Computed values

At the HSE06 level, pyridine iodine monochloride in P-1, no. 2 shows a computed least direct gap of 2.95 eV, a computed band gap with spin-orbit coupling of 2.68 eV and a computed least direct gap with spin-orbit coupling of 2.70 eV.
According to HSE06, CsCuPSe3 in P21/c, no. 14 has a computed least direct gap of 2.48 eV and a computed band gap with spin-orbit coupling of 2.32 eV. Measurements on CsCuPSe3 (P21/c) find a band gap of 2.44 eV (powder, 295 K, diffuse reflectance).
According to HSE06, half-Heusler LiCdSb has a computed least direct gap of 1.05 eV, a computed band gap with spin-orbit coupling of 0.82 eV and a computed least direct gap with spin-orbit coupling of 0.82 eV.
At the HSE06 level, Ba5Sb2O2 in C2/m, no. 12 shows a computed least direct gap of 1.64 eV, a computed band gap with spin-orbit coupling of 1.53 eV and a computed least direct gap with spin-orbit coupling of 1.56 eV.
According to r2SCAN, potassium pentafluoroantimonate(III) in P21/c, no. 14 has a computed least direct gap of 5.22 eV and a computed band gap with spin-orbit coupling of 5.14 eV.
At the HSE06 level, Na3LaSm2Se6 in C2/m (remark: 4f levels left out) shows a computed least direct gap of 3.01 eV.
At the r2SCAN level, La2WO6 in P2/c shows a computed least direct gap of 3.67 eV and a computed band gap with spin-orbit coupling of 3.59 eV.
According to HSE06, AlPoBr in P21/c, no. 14 has a computed least direct gap of 3.06 eV, a computed band gap with spin-orbit coupling of 2.44 eV and a computed least direct gap with spin-orbit coupling of 2.47 eV.
At the HSE06 level, Rb3V2Cl9 in P63/mmc, no. 194 shows a computed least direct gap of 2.57 eV.
At the HSE06 level, Bi2W3O10(TeO3)2 in C2/c, no. 15 shows a computed least direct gap of 4.21 eV, a computed band gap with spin-orbit coupling of 3.95 eV and a computed least direct gap with spin-orbit coupling of 4.02 eV.
At the HSE06 level, Ca5Ga2P6 in Pbam shows a computed least direct gap of 0.94 eV and a computed band gap with spin-orbit coupling of 0.95 eV.
At the r2SCAN level, Ba2Sn in Fm-3m, no. 225 shows a computed least direct gap of 0.33 eV and a computed band gap with spin-orbit coupling of 0.30 eV.
According to HSE06, CaNbF6 in C2/m, no. 12 has a computed least direct gap of 2.36 eV.
At the HSE06 level, ordered Sb2Se2.25S0.75 in P-1, no. 2 shows a computed least direct gap of 1.58 eV, a computed band gap with spin-orbit coupling of 1.42 eV and a computed least direct gap with spin-orbit coupling of 1.49 eV.
According to GW (G0W0@r²SCAN), antiferroelectric lead zirconate has a computed least direct gap of 4.20 eV, a quasiparticle weight at valence top of 0.77, a quasiparticle weight at conduction bottom of 0.83, a computed band gap with spin-orbit coupling of 3.91 eV and a computed least direct gap with spin-orbit coupling of 3.91 eV.
According to HSE06, SrTeS3 in P212121, no. 19 has a computed least direct gap of 2.41 eV, a computed band gap with spin-orbit coupling of 2.01 eV and a computed least direct gap with spin-orbit coupling of 2.34 eV.